[r2SCAN meta-GGA] TeZn (P6_3mc): atomic volume = 28.5 Å^3/atom; vs experiment: TeZn (F-43m): volume = 28.08 Å³/atom (diffraction)
[r2SCAN meta-GGA] P2STb3 (Immm): atomic volume = 22.5 Å^3/atom
[r2SCAN meta-GGA] Cd5Li2O5 (C2/m): atomic volume = 13.4 Å^3/atom
[r2SCAN meta-GGA] Cu3Ir (Pnma): atomic volume = 12.3 Å^3/atom
[HSE06+D3] PSr (P-62m): atomic volume = 26.9 Å^3/atom; vs experiment: volume = 28.14 Å³/atom (diffraction)
[vdW-DF-cx] SbTe (P-3m1): atomic volume = 31.5 Å^3/atom
[r2SCAN meta-GGA] Ga3RuZr2 (Pm): atomic volume = 17.4 Å^3/atom
[HSE06 hybrid DFT] Cs2O4W (Pnma): atomic volume = 24.5 Å^3/atom